Simulation summary

Formula	Space group	Case	Functional	Remark	Result	experimental value
Gd3ScO6	Cmc21	-	DFT (r2SCAN)	-	m_e*[010] 3.4 m_e; conduction-band effective mass along c 3.9 m_e; conduction-band effective mass along a 6.8 m_e	-
Ag3SCl	P21	-	DFT (r2SCAN)	-	conduction-band density-of-states effective mass 0.29 m_e; N_C (300 K) 3.9e+18 per cm³; energy separation between the two lowest conduction bands 1.07 eV; effective mass of holes 1.2 m_e; density-of-states mass m_d* for holes 2.2 m_e; hole effective density of states (Nv) at room temperature 8.4e+19 per cm³	-
C26H26Br2CuN6O2S2	P-1	-	r2SCAN+rVV10	-	avg. Bader vol. (N) 12.6 Å3; avg. Bader vol. (H) 5.8 Å3; avg. Bader vol. (Cu) 10.1 Å3; avg. Bader vol. (C) 9.8 Å3; avg. Bader vol. (O) 15.1 Å3; avg. Bader vol. (S) 25.7 Å3	-
LaTiAlGe2	I-4m2	-	DFT (r2SCAN)	-	unscreened Drude plasma energy 2.09 eV; lowest bare plasma energy over all polarisations 1.94 eV; lowest plasmon frequency 15.03 eV; solar-weighted absorptance of an optically thick sample 48 %; daylight transmittance of a 10 nm film 26 %; width of the hyperbolic region 0.00 eV	-
Sc3Rh2	P4/mmm	-	DFT (r2SCAN)	-	ρλ along the worst axis 30.2 ×10⁻¹⁶ Ω m²; current spin polarization 28 %	-
Ca5Zn4In	P4/mmm	-	DFT (r2SCAN)	-	ε″ (interband, 3 eV) 5.8; ε″ (interband, 5 eV) 4.1	-
Sm2Te3	Pnma	-	hybrid DFT (HSE06)	4f levels left out	computed minimum direct band gap 0.38 eV	band gap 0.7 eV
Cu4ScTe4	I-42m	-	DFT (r2SCAN)	-	ε″ (interband, 0.5 eV) 13; ε″ (interband, 0.75 eV) 3.8; ε″ (interband, 1 eV) 2.0; ε″ (interband, 1.25 eV) 1.1; ε″ (interband, 1.5 eV) 0.72; ε″ (interband, 2 eV) 0.96	-
VAlB4	P6/mmm	-	DFT (r2SCAN)	-	formation energy -0.4 eV per atom	-
ZrTi5Zn4	P4/mmm	-	DFT (r2SCAN)	-	number of 4d electrons per zirconium atom in filled states 3.3; zirconium 4d band centre (filled states only, Fermi level at zero) -1.48 eV; number of 3d electrons per titanium atom in filled states 3.1; titanium 3d band centre (filled states only, Fermi level at zero) -1.33 eV; number of 3d electrons per zinc atom in filled states 9.9; zinc 3d band centre (filled states only, Fermi level at zero) -7.32 eV	-
K3Ti2NbO8	P-3m1	-	r2SCAN shifted to the HSE06 gap	-	long-wavelength refractive index 1.92; electronic contribution to the dielectric constant 3.67; n(589 nm) 1.97; long-wavelength birefringence 0.114; double refraction for 589 nm light 0.122; Abbe's number 24	-
rubidium bichromate	C2/c	-	DFT (r2SCAN)	-	C46 -2.7 GPa	-
Mg6RhPt2	P-3m1	-	DFT (r2SCAN)	-	Fermi-level DOS projected onto Rh 4d orbitals (per eV per Rh atom) 0.63; Fermi-level DOS projected onto Pt 5d orbitals (per eV per Pt atom) 0.27	-
Sc4Bi2SbAs	P2/m	-	r2SCAN+rVV10	-	C46 18.2 GPa	-
YZrIr	P-62m	193Ir Mössbauer spectroscopy	DFT (r2SCAN)	-	average Mössbauer isomer shift (IS) referenced to iridium metal 2.25 mm/s	-
BaCd3Br8	R-3m	-	r2SCAN+rVV10	-	formation energy -1.3 eV per atom	-
BaLa2MnN4	Cmcm	-	DFT (r2SCAN)	-	mean atomic volume 18 Å³ per atom	-
BaAgVTe3	P21/m	-	r2SCAN+rVV10	-	mean atomic volume 29 Å³ per atom	-
La3Ir2Pt2Si4	Immm	-	DFT (r2SCAN)	-	C44 63.7 GPa; C55 59.9 GPa; C66 76.7 GPa	-
KZn4As3	R-3m	-	DFT (r2SCAN)	-	minimum zinc–arsenic bond distance d_min 2.43 Å; minimum potassium–arsenic bond distance d_min 3.35 Å	-
La2NiGa2	C2/m	-	DFT (r2SCAN)	-	ε″ (interband, 0.5 eV) 66; ε″ (interband, 0.75 eV) 50; ε″ (interband, 1 eV) 36; ε″ (interband, 1.25 eV) 27; ε″ (interband, 1.5 eV) 22; ε″ (interband, 2 eV) 16	-
PdPtCuIn	I-4m2	-	DFT (r2SCAN)	-	K_0 172 GPa	-
CaYAg2	P4/mmm	-	DFT (r2SCAN)	-	C11 74.3 GPa; C12 38.6 GPa; C13 38.0 GPa; C33 77.1 GPa; C44 22.7 GPa; C66 29.2 GPa	-
YNi3Si3	I4/mmm	-	DFT (r2SCAN)	-	D(E_F) 0.36 per eV per atom	-
Ta2WSeS5	Cm	-	r2SCAN+rVV10	-	ε″ (interband, 0.5 eV) 6.9; ε″ (interband, 0.75 eV) 5.1; ε″ (interband, 1 eV) 3.7; ε″ (interband, 1.25 eV) 1.0; ε″ (interband, 1.5 eV) 0.66; ε″ (interband, 2 eV) 0.92	-
TaMnB4	P6/mmm	-	DFT (r2SCAN)	-	interband ε_2 averaged over 800–2500 nm 24	-
RhIrTaO6	P42nm	-	DFT (r2SCAN)	-	cohesion energy calculated with SO coupling 5.77 eV per atom	-
Ca2Ni12P7	P-6	-	DFT (r2SCAN)	-	reflectivity at 450 nm 40 %; reflectivity at 550 nm 50 %; reflectivity at 633 nm 53 %; reflectivity at 650 nm 53 %	-
K2SnSi6O15	P-1	-	DFT (r2SCAN)	-	m_e* 0.55 m_e	-
VRhPdZn	P4mm	-	DFT (r2SCAN)	-	minimum vanadium–rhodium bond distance d_min 2.56 Å; minimum rhodium–zinc bond distance d_min 2.64 Å; minimum palladium–zinc bond distance d_min 2.66 Å	-
Pa2H2Te3	Immm	-	DFT (r2SCAN)	-	modulus of the Pa atomic spin moment with SO coupling 0.63 μB; total spin mag. moment incl. SO coupling 1.80 μB per formula unit	-
RaWN3	C2/m	-	DFT (r2SCAN)	-	shortest N–N bond length 1.32 Å; minimum tungsten–nitrogen bond distance d_min 1.79 Å; minimum radium–nitrogen bond distance d_min 2.74 Å	-